With MACE-MPA-0 (machine-learned potential), we obtain for palladium nickel gallium arsenide (PdNiGaAs) [Pmn21, No. 31] a modulus of rigidity (Hill average) of 35.66 GPa, an E_VRH of 95.88 GPa, a Voigt-Reuss-Hill Poisson ratio ν_VRH of 0.344, a polycrystalline longitudinal elastic wave velocity vl of 4.228 km s⁻¹, an aggregate shear-wave velocity VS of 2.059 km s⁻¹ and a Debye temperature from elastic constants of 277.5 K.

Calculations on Ni4FePt3 intermetallic [I4/mmm, No. 139] with MACE-MPA-0 (machine-learned potential) yield a modulus of rigidity (Hill average) of 89.37 GPa, an E_VRH of 236.6 GPa, a maximum phonon frequency at Γ (simulation cell) of 247.8 cm-1, a mixing energy relative to NiFe and NiPt in the P4/mmm structure of -30.73 meV atom⁻¹, a Voigt-Reuss-Hill Poisson ratio ν_VRH of 0.324 and a polycrystalline longitudinal elastic wave velocity vl of 4.968 km s⁻¹.

With PET-MAD-S 1.6 (machine-learned potential), we obtain for RbWN2F [P4/mmm, No. 123] a modulus of rigidity (Hill average) of 114.3 GPa, an E_VRH of 273.8 GPa, a C11 of 467.5 GPa, a C12 of 84.09 GPa, a C13 of 38.42 GPa and a C33 of 213.2 GPa.

With PET-MAD-S 1.6 (machine-learned potential), we obtain for tantalum niobium nitride (TaNbN) [P4/nmm, No. 129] a modulus of rigidity (Hill average) of 117.7 GPa, an E_VRH of 304.3 GPa, a C11 of 413.3 GPa, a C12 of 212.3 GPa, a C13 of 152.0 GPa and a C33 of 356.1 GPa.

Calculations on Fe2CoNi intermetallic [P4/mmm, No. 123] with MEAM (force field) yield a modulus of rigidity (Hill average) of 57.42 GPa, an E_VRH of 156.9 GPa, a C11 of 211.6 GPa, a C12 of 191.9 GPa, a C13 of 183.5 GPa and a C33 of 226.4 GPa.

In the lab, SiC (F-43m) shows a shear modulus of 168.3 GPa (β, cubic), a Young's modulus of 390 GPa (β, zincblende, approximate), a C11 of 390 GPa (cubic), a C12 of 142 GPa (cubic), a C44 of 236 GPa and a Poisson's ratio of 0.19 (β). Calculations on 3C-SiC [F-43m] with GGA-PBEsol yield a modulus of rigidity (Hill average) of 187.2 GPa, an E_VRH of 437.9 GPa, a C11 of 389.4 GPa, a C12 of 137.0 GPa, a C44 of 243.8 GPa and a Voigt-Reuss-Hill Poisson ratio ν_VRH of 0.170.

With EAM (force field), we obtain for Ni3Al5 [C2/m] a modulus of rigidity (Hill average) of 36.15 GPa, an E_VRH of 95.29 GPa and a Voigt-Reuss-Hill Poisson ratio ν_VRH of 0.318.

Calculations on ordered HgTe0.75Se0.25 [P-43m, No. 215] with LDA (remark: doubtful) yield a modulus of rigidity (Hill average) of 11.09 GPa, an E_VRH of 30.93 GPa, a Voigt-Reuss-Hill Poisson ratio ν_VRH of 0.394, a polycrystalline longitudinal elastic wave velocity vl of 2.803 km s⁻¹, an aggregate shear-wave velocity VS of 1.171 km s⁻¹ and a Debye temperature from elastic constants of 123.7 K.

With GGA-PBEsol, we obtain for cadmium metastannate [R32, No. 155] a modulus of rigidity (Hill average) of 48.85 GPa, an E_VRH of 132.4 GPa, a C11 of 242.3 GPa and a C12 of 149.8 GPa.

With PET-OMat-S (machine-learned potential), we obtain for GaAl3B2As5P [Cm] a modulus of rigidity (Hill average) of 50.03 GPa, an E_VRH of 124.7 GPa, a maximum phonon frequency at Γ (simulation cell) of 594.0 cm-1, a mixing energy relative to GaAl3B2P6 and GaAl3B2As6 in the Cm structure of 22.35 meV atom⁻¹, a Voigt-Reuss-Hill Poisson ratio ν_VRH of 0.246 and a Vickers hardness (empirical model) of 7.555 GPa.

Calculations on scandium gallium aluminum oxide (ScGaAl2O6) [R3, No. 146] with SevenNet-0 (machine-learned potential) yield a modulus of rigidity (Hill average) of 89.31 GPa, an E_VRH of 227.4 GPa, a C11 of 344.5 GPa, a C12 of 146.9 GPa, a C13 of 74.46 GPa and a C33 of 257.6 GPa.

With MACE-MPA-0 (machine-learned potential), we obtain for barium hafnium tantalum oxide (Ba2HfTaO6) [P4/mmm, No. 123] a modulus of rigidity (Hill average) of 79.93 GPa, an E_VRH of 204.8 GPa, a C11 of 292.0 GPa, a C12 of 88.76 GPa, a C13 of 90.58 GPa and a C33 of 278.3 GPa.